Calculated properties

- cubic Y2O3 (space group Ia-3): PBE calculated band gap 4.16 eV [experimental value: band gap 5.6 eV (approximate)]
- trippkeite copper(II) metaarsenite: revPBE+D3 calculated band gap 0.83 eV
- Hg3AsS4Br (space group P63mc), on the r2SCAN structure: B3LYP (remark: it relaxed far from the starting structure) calculated band gap 2.72 eV [experimental value: optical gap 2.43 eV (taken as an indirect gap, at room temperature, from a Tauc plot of absorption, on a single crystal)]
- 1T-zirconium(IV) selenide, at the r2SCAN+rVV10 geometry: mBJ calculated band gap 0.72 eV [experimental value: band gap 1.18 eV]
- SnGeS3 (space group P21/c, monoclinic), at the r2SCAN+rVV10 geometry: QSGW calculated band gap 2.94 eV [experimental value: band gap 2.23 eV]
- chalcopyrite silver aluminum diselenide, r2SCAN-optimized structure: HSE06 calculated band gap 2.31 eV [experimental value: band gap 2.55 eV]
- half-Heusler ZrNiSn (space group F-43m): r²SCAN0 calculated band gap 1.28 eV [experimental value: band gap 0.66 eV (half-Heusler, single crystal, ARPES)]
- CaTa2O6 (calcium metatantalate) (space group Pnma, orthorhombic): HSE06+D3 calculated band gap 5.23 eV [experimental value: CaTa2O6 (phase not stated): band gap 4.0 eV]
- InSb2Se4Br (space group C2/m, monoclinic): r²SCAN calculated band gap 1.33 eV [experimental value: band gap 1.35 eV (UV-vis diffuse reflectance)]
- LiCu3TiS4 (space group P-43m), on the r2SCAN structure: r²SCANh calculated band gap 2.40 eV [experimental value: band gap 2.23 eV (powder, diffuse reflectance)]
- K2CuNbS4 (space group Fddd, orthorhombic): r²SCAN0 calculated band gap 3.97 eV
- CuHg(SeO3)2 (space group P21/c): HSE06, corrected for spin-orbit coupling calculated band gap 3.85 eV
- NbBr5 (niobium(V) bromide) (space group P-1, triclinic): LAK calculated band gap 1.81 eV [experimental value: NbBr5 (phase not stated): band gap 2.0 eV]
- Sb2O5 (space group C2/c): HSEsol calculated band gap 2.58 eV [experimental value: Sb2O5 (phase not stated): band gap 3.0 eV (anodic passive film on the metal)]
- Sm2Mn3Sb4S12 (space group C2/m, monoclinic): PBE0 (remark: 4f levels left out) calculated band gap 2.45 eV [experimental value: optical gap 1.5 eV]
- Sr3Cu2Sc2O5S2 (space group I4/mmm), on the r2SCAN structure: HSE06 with spin-orbit coupling calculated band gap 3.09 eV [experimental value: optical gap 3.1 eV (at an unstated temperature)]
- Ba3Sr2Ti5O15 (space group C2/m), on the r2SCAN structure: HSE06 calculated band gap 3.25 eV [experimental value: Ba0.6Sr0.4TiO3 (alloy, Pm-3m): optical gap 3.1 eV (ceramic, UV-vis absorption)]
- Sr2YNbO6 (space group P21/c): HSE06+D3 calculated band gap 5.00 eV [experimental value: band gap 3.9 eV (powder, diffuse reflectance)]
- beta-NaFeO2-type lithium selenogallate: r²SCAN0 calculated band gap 4.25 eV [experimental value: band gap 3.34 eV (single crystal, 298 K)]
- hexagonal InGaO3, r2SCAN-optimized structure: QSGW with the vertex calculated band gap 4.67 eV [experimental value: InGaO3 (β-Ga2O3 type, C2/m): band gap 3.3 eV (approximate)]
- fersmite (calcium metaniobate), r2SCAN-optimized structure: HISS calculated band gap 6.14 eV
- Ba6BiB3S12 (space group P21/c): r²SCAN0 calculated band gap 4.43 eV
- beta-Ag8SnSe6, r2SCAN-optimized structure: HSE06 (remark: it relaxed far from the starting structure) calculated band gap 0.84 eV [experimental value: band gap 0.82 eV]
- monoclinic lanthanum orthovanadate: vdW-DF3-opt2 calculated band gap 3.48 eV [experimental value: band gap 3.4 eV (monoclinic monazite, powder, 300 K, diffuse reflectance)]